Task: estimate the PET-MAD-S 1.6 (machine-learned potential) result for Tl4C3 (R-3m).
Answer: lowest zone-center optical phonon frequency (negative if imaginary) 27.29 cm^-1

Q: What does HSE06@PBE give for a sheet of SnSSe (-0.75% uniaxial strain in its plane, at right angles to a shortest lattice vector) (remark: doubtful)?
A: The ionization energy is 6.82 eV.

Task: estimate the PET-OMat-S (machine-learned potential) result for CsLa2CAs (P4mm).
Answer: E_form -0.27 eV/atom

Q: What does DFT (PBE) give for TlGaAlP3 (Imm2)?
A: The volumetric mass density is 4.720 g/cc, the mean nearest-neighbour (NN) spacing is 2.432 Å, the lattice parameter a is 4.010 Å, the lattice parameter b is 4.019 Å, the unit cell dimension c is 17.20 Å and the average of the 4 shortest interatomic distances from the Tl site is 2.598 Å.

Task: estimate the DFT (PBEsol) result for CuCo3 (P4/mmm).
Answer: near-Fermi-level density of states (DOS, window half-width ≈ 0.2 eV) 1.111 states/eV per atom, mean magnitude of the group velocity on the Fermi surface 2.827 10⁵ m/s, spin polarization near the Fermi level -71.46 %, isotropic shear modulus μ (Hill approximation) 90.45 GPa, VRH Young's modulus 238.2 GPa and elastic constant C11 366.8 GPa

Task: estimate the DFT (PBEsol) result for Ta2CS (R-3m).
Answer: bulk modulus 226 GPa

Task: estimate the r2SCAN meta-GGA result for Hf4CN3 (Cmmm) (-1% biaxial strain in the (001) plane).
Answer: near-Fermi-level density of states (DOS, window half-width ≈ 0.2 eV) 0.256 states/eV per atom

Q: What does DFT (PBE) give for TaCuS2 (P63mc) (+1.5% biaxial strain in the (0001) plane)?
A: The lattice parameter a is 3.426 Å, the unit cell dimension c is 13.20 Å, the volumetric mass density is 7.634 g/cc, the mean nearest-neighbour (NN) spacing is 2.319 Å, the min. S–1NN distance is 2.211 Å and the first-shell S bond distance (max.) is 2.537 Å.

Q: What does PBEsol+D3(BJ) give for wurtzite InAs (P63mc)?
A: The volume is 27.9 A^3/atom.
Measurements on InAs (F-43m) find a volume of 27.79 Å³/atom (diffraction).

Task: estimate the PBE+U result for FeNi5O8 (R-3m).
Answer: magnetic moment per atom 0.29 μ_B/atom

Task: estimate the vdW-DF result for MoVSe4 (Cmmm).
Answer: magnetic moment per atom 0.12 μ_B/atom

Q: What does DFT (PBE) give for Ta2Se5 (Cmmm)?
A: The lowest zone-center optical phonon frequency (negative if imaginary) is -38.87 cm^-1.